Within r²SCAN, MoRh6Ir2 (C2/m) is found to have a cell volume per atom of 14 A^3/atom.
triclinic C₈H₁₈Br₄Si₂ (P1̄) was studied in r²SCAN+rVV10, where its cell volume per atom equals 12 A^3/atom. As measured, C8H18Br4Si2 (P-1) has a volume of 12.40 Å³/atom (293 K, diffraction).
Within r²SCAN, monoclinic TiPd₃Pt₆ (P2₁/m) is found to have a cell volume per atom of 15 A^3/atom.
Sc2Au3Al (P-3m1) was studied in r²SCAN, where its cell volume per atom equals 18 A^3/atom.
cubic AgIn₇ (Fm3̄m) was studied in r²SCAN, where its cell volume per atom equals 25 A^3/atom.
α-YSF (P4/nmm) was studied in r²SCAN, where its cell volume per atom equals 16 A^3/atom. Experimentally, YSF (P63/mmc) has a volume of 19.75 Å³/atom (diffraction).
ZnTeO3 (P21/c) was studied in r²SCAN, where its cell volume per atom equals 15 A^3/atom. As measured, ZnTeO3 (Pbca) has a volume of 14.46 Å³/atom (diffraction).
Rb2PtUO6 (Fm-3m) was studied in r²SCAN, where its cell volume per atom equals 14 A^3/atom.